Within r²SCAN, hexagonal CsVBr₃ (space group P6₃/mmc) (ε_biax = +4.5% in the (101̄0) plane) (remark: not the ground state) is found to have a volume of 34.9 Å³ per atom. When unstrained CsVBr3 (P63/mmc) is measured, the volume is 31.36 Å³/atom (diffraction).
Within GFN1-xTB (tight binding), trigonal Ga₂AlP₃ (space group P3m1) is found to have a volume of 22.1 Å³ per atom.
Within GGA-PBE, tetragonal Co₂Cu (space group I4/mmm) is found to have a volume of 11.3 Å³ per atom.
Within GGA-PBE, simple cubic germanium is found to have a volume of 19.9 Å³ per atom. In experiments on Ge (Fd-3m), the volume is 22.64 Å³/atom (298 K, diffraction).
hexagonal TaPbSe₂ (space group P6̄m2) (-3% uniaxial deformation along [112̄0]) was studied in SevenNet-l3i5 (machine-learned potential), where its volume equals 24.3 Å³ per atom. Experiment gives unstrained TaPbSe2 (P-6m2) a volume of 23.96 Å³/atom (diffraction).
Within GGA-PBEsol, monoclinic Mg₃ZnS₃Se (space group Pm) is found to have a volume of 22.5 Å³ per atom.
orthorhombic Cr₃BSb (space group Cmcm) was studied in GGA-PBE, where its volume equals 13.3 Å³ per atom.
Pd6SiGe2 (space group P3) was studied in GGA-PBE, where its volume equals 15.2 Å³ per atom.
Au (space group Fm-3m) was studied in GGA-PBEsol, where its volume equals 17.0 Å³ per atom. In the lab, it shows a volume of 16.96 Å³/atom (diffraction).
LiCaP (space group P-62m) was studied in GGA-PBEsol, where its volume equals 18.9 Å³ per atom.
Within PET-MAD-S 1.6 (machine-learned potential), orthorhombic MoW (space group Cmmm) is found to have a volume of 15.9 Å³ per atom.
Within MACE-MPA-0 (machine-learned potential), rhombohedral GdTlSeTe (space group R3m) is found to have a volume of 33.2 Å³ per atom.